First-principles data

K4Ta3O10 (I4/mmm)
functional: DFT-r2SCAN
mass density: 6.01 g/cm3
decomposition energy (negative if stable): 41 meV/atom
cohesive energy of the solid: 5.97 eV atom⁻¹
total DOS at the Fermi energy: 0.24 per eV per atom

La2HfSe5 (Pnma, no. 62)
functional: r2SCANh
computed band gap Eg: 1.58 eV

Co10GaB3 (Fm-3m, no. 225), interstitial S atom (S_i)
functional: DFT-r2SCAN
binding energy of an extra sulfur atom to the host lattice: -0.43 eV
ΔV on adding one S atom: 7.1 Å^3
Δμ_tot of the cell upon incorporation of a single S atom: 1.02 μ_B

Ti3NbIn2N2 (P3m1, no. 156), neutral In vacancy (V_In)
functional: DFT-r2SCAN
total magnetic moment difference (cell with one vacancy minus perfect cell): 0.00 μ_B

ZnAlGeAs3 (Cm, no. 8)
functional: r2SCAN+rVV10
mass density: 4.80 g/cm3
decomposition energy (negative if stable): 20 meV/atom
cohesive energy of the solid: 3.44 eV atom⁻¹

CaPdAl (Pbcm, no. 57), (100) surface plane, slab: large
functional: RPBE
DFT-RPBE adsorption energy E_ads of O: -1.48 eV

Ba3V4O13 (C2/c, no. 15), substitutional La on the Ba site (La_Ba)
functional: the study of a defect in HSE06 (with r2SCAN's lattice and size correction)
EC − ED (HSE06): 1.02 eV
distance of the deepest charge transition level from the closer band edge, calculated with HSE06: 1.02 eV

GdSbI6 (R3)
functional: r2SCAN+rVV10
remark: the magnetic order is undecided
maximum magnetic moment on an individual atom: 7.01 μ_B
saturation magnetization: 0.24 T
energy advantage of parallel spin alignment over the best alternative arrangement: 0.0 meV per magnetic atom

Zr3RuO (Cmcm, no. 63)
functional: the RPA on formation and cohesion (on r2SCAN's orbitals)
remark: from hcp Zr
E_f (RPA): -1.38 eV atom⁻¹

double perovskite barium nickel tungstate
functional: r2SCAN+U
net spin moment: 0.00 μB/atom

α-CoSn3, (100) surface plane
functional: RPBE
DFT-RPBE adsorption energy E_ads of H: 0.37 eV
DFT-RPBE adsorption energy E_ads of S: -0.16 eV
RPBE adsorption energy difference E_ads(H) − E_ads(S): 0.53 eV

bismuth oxide (Bi2O3) (Pccn, no. 56)
functional: DFT-HSE06
net spin moment: 0.00 μB/atom

Ta4NiB (P4/nbm, no. 125)
functional: DFT-r2SCAN
mass density: 15.08 g/cm3
decomposition energy (negative if stable): 87 meV/atom
cohesive energy of the solid: 7.46 eV atom⁻¹
total DOS at the Fermi energy: 0.58 per eV per atom

ordered Sc0.125Al0.875N (Cm, no. 8)
functional: r2SCAN+rVV10
ΔEf: -1.66 eV atom⁻¹

Cu3AsS4 (P-43m, no. 215)
functional: DFT-r2SCAN
mean atomic volume: 22.7 Å^3/atom
measured: Cu3AsS4 (Pmn21): volume 18.46 Å³/atom (diffraction)

SrCaYBiO6 (P-1, no. 2)
functional: DFT-r2SCAN
ΔEf: -2.66 eV atom⁻¹

LiTl3O2 (C2/m, no. 12)
functional: DFT-HSE06
computed lowest direct bandgap: 1.98 eV

Zr6Ti4Al3Sb3 (P-62m, no. 189), (10-10) surface plane
functional: DFT-r2SCAN
specific surface energy: 1.69 J/m^2

Be16Ge8Si8P31N (P1, no. 1)
functional: r2SCANh
net spin moment: 0.00 μB/atom

Zr4CN3 (C2/m, no. 12)
functional: DFT-r2SCAN
mean atomic volume: 12.3 Å^3/atom

nevskite (BiSe) (P-3m1)
functional: rev-vdW-DF2
net spin moment: 0.00 μB/atom

Zr5In2C3 (R-3m, no. 166), (01-15) surface plane
functional: DFT-r2SCAN
specific surface energy: 1.92 J/m^2

ErPt5 (P6/mmm, no. 191)
functional: DFT-r2SCAN
mean atomic volume: 17.9 Å^3/atom

BiIrS (P213, no. 198)
functional: G0W0 with spin-orbit coupling
computed band gap Eg: 1.09 eV

Ta11Al4 (P2/m, no. 10)
functional: DFT-r2SCAN
net spin moment: 0.00 μB/atom

Ga32Al15O69(BO3) (P3)
functional: DFT-r2SCAN
ΔEf: -2.45 eV atom⁻¹

BaSn2 (P-3m1)
functional: r2SCAN+rVV10
elongation of the equilibrium crystal shape: 1.08
equilibrium crystal shape (ECS) flatness: 1
fractional area of the dominant set of symmetry-equivalent faces on the Wulff polyhedron: 34 %
mean specific surface energy of the Wulff polyhedron: 0.642 J/m^2
formation energy E_f of 5 nm NPs: -0.549 eV atom⁻¹
sphericity of the Wulff shape: 0.95

GdCu5In (Pnma, no. 62)
functional: DFT-r2SCAN
incompressibility: 114 GPa

Rb2ErCl5 (Pnma, no. 62)
functional: r2SCAN+rVV10
remark: 4f levels left out
computed band gap Eg: 5.38 eV

Co3Ni7 (C2/m)
functional: DFT-r2SCAN
maximum magnetic moment on an individual atom: 2.05 μ_B
saturation magnetization: 1.19 T
Fermi-level spin polarization magnitude: 70 %
energy advantage of parallel spin alignment over the best alternative arrangement: 68 meV per magnetic atom

LiNd(SeO4)2 (P-1, no. 2)
functional: DFT-r2SCAN
mean atomic volume: 13.7 Å^3/atom

ZrAuZn2 (Fm-3m, no. 225), (331) surface plane
functional: DFT-r2SCAN
specific surface energy: 1.32 J/m^2